Calculated properties

When LaPdIrGe<sub>2</sub> (space group I-4m2) is calculated with HSE06, the formation energy per atom is -0.9 eV/atom. We ran PBEsol on Sr<sub>2</sub>AuIn<sub>3</sub> (space group Cm) and found that its mean atomic volume is 27 Å³ per atom. When KNa<sub>4</sub>F<sub>5</sub> (space group R-3m) is calculated with HSE06, the lowest zone-center optical phonon frequency (negative if imaginary) is 75.55 1/cm. We ran HSE06 on tetragonal BaWO<sub>4</sub> and found that its length of lattice vector a is 5.655 Å, its c-axis length is 12.73 Å, its mass per unit volume is 6.283 g/cm3, its ⟨d<sub>NN</sub>⟩ is 1.940 Å, its shortest W–neighbor distance in the first coordination shell is 1.776 Å and its maximum first-shell bond length around tungsten is 1.776 Å. Experimentally, it has a = 5.615, c = 12.733 Å (powder, diffraction) and a density of 6.4 g/cm³ (tetragonal). When Cs2PbBrI3 (space group Immm) (+1.6% biaxial strain in the (001) plane) is calculated with r2SCAN (remark: without LO-TO splitting), the highest-frequency Γ mode without LO–TO splitting is 92 1/cm. We ran PET-OMat-S (machine-learned potential) on Sc<sub>2</sub>TeS (space group R3m) (biaxial ε<sub>∥</sub> = -2%, (11-20) plane) and found that its mean atomic volume is 21 Å³ per atom. We ran SevenNet-0 (machine-learned potential) on ReRh<sub>2</sub> (space group Cmcm) (biaxial ε<sub>∥</sub> = -1%, (010) plane) (remark: without LO-TO splitting) and found that its highest-frequency Γ mode without LO–TO splitting is 188 1/cm. When Ti<sub>3</sub>Ni (space group Pm-3n) is calculated with PBEsol, the lowest zone-center optical phonon frequency (negative if imaginary) is 148.0 1/cm. When Li<sub>2</sub>CN<sub>2</sub> (space group R-3m) is calculated with r2SCAN, the computed E<sub>g</sub> is 4.5 eV. We ran r2SCAN on CdZn<sub>2</sub>Te<sub>3</sub> (space group Cc) (biaxial ε<sub>∥</sub> = -0.75%, (001) plane) and found that its length of lattice vector a is 7.602 Å, its unit cell dimension b is 13.20 Å, its c-axis length is 7.671 Å, its mass per unit volume is 5.713 g/cm3, its ⟨d<sub>NN</sub>⟩ is 2.666 Å and its shortest Te–neighbor distance in the first coordination shell is 2.630 Å. We ran rSCAN on Ca<sub>3</sub>PtAl<sub>3</sub>Sn<sub>2</sub> (space group P-62m) (remark: doubtful: it includes the strain energy of another functional's geometry) and found that its formation energy per atom is -0.7 eV/atom. When Y3In3ZrTe8 (space group R-3m) is calculated with PET-OMAD-S (machine-learned potential), the incompressibility is 27 GPa. We ran r2SCAN on Fe<sub>4</sub>Ag<sub>5</sub> (space group I4/mmm) and found that its formation energy per atom is 0.3 eV/atom. When TiVSi (space group P4/nmm) is calculated with HSE06, the formation energy per atom is -0.8 eV/atom. When Au<sub>2</sub>SiS<sub>3</sub> (space group Cmc2<sub>1</sub>) is calculated with LDA (remark: doubtful: it relaxed to a cell whose proportions differ from the given one's by over 8%), the computed E<sub>g</sub> is 0.7 eV. We ran HSE06 on Zn<sub>3</sub>HgS<sub>4</sub> (space group Cmmm) (remark: doubtful) and found that its computed direct gap E<sub>g</sub>,dir is 0.738 eV. We ran HSE06 on CsNbO<sub>3</sub> (space group R3m) and found that its computed E<sub>g</sub> is 4.5 eV. We ran PBEsol+SOC on MnPt<sub>2</sub> (space group Immm) (remark: not the ground state) and found that its magnetization M is 1.2 μB per atom. When Cu<sub>2</sub>CdI<sub>4</sub> (space group I-42m) is calculated with PET-MAD-S 1.6 (machine-learned potential), the lowest zone-center optical phonon frequency (negative if imaginary) is 46.94 1/cm. We ran rVV10 on WTi2S5Te (space group P3m1) and found that its mean atomic volume is 20 Å³ per atom. When Ti2ZrS4Se2 (space group P3m1) (-1% biaxial strain in the (0001) plane) is calculated with r2SCAN+D3(BJ), the length of lattice vector a is 3.508 Å, the c-axis length is 17.64 Å, the mass per unit volume is 4.181 g/cm3, the ⟨d<sub>NN</sub>⟩ is 2.489 Å, the shortest S–neighbor distance in the first coordination shell is 2.416 Å and the maximum first-shell bond length around sulfur is 2.514 Å. We ran MGGAC on Ga<sub>2</sub>S<sub>5</sub> (space group C2/m) and found that its orientationally averaged effective hole mass (harmonic average) is 0.555 m_0. We ran PBEsol on MoCrN (space group P4/nmm) (same cell size and shape as NbCrN) and found that its lowest zone-center optical phonon frequency (negative if imaginary) is 96.61 1/cm. When Mg<sub>2</sub>HfO<sub>4</sub> (space group C2/m) (under biaxial strain of -2.25% in the (100) plane, other dimensions fixed) is calculated with PBEsol (remark: without LO-TO splitting), the highest-frequency Γ mode without LO–TO splitting is 757 1/cm.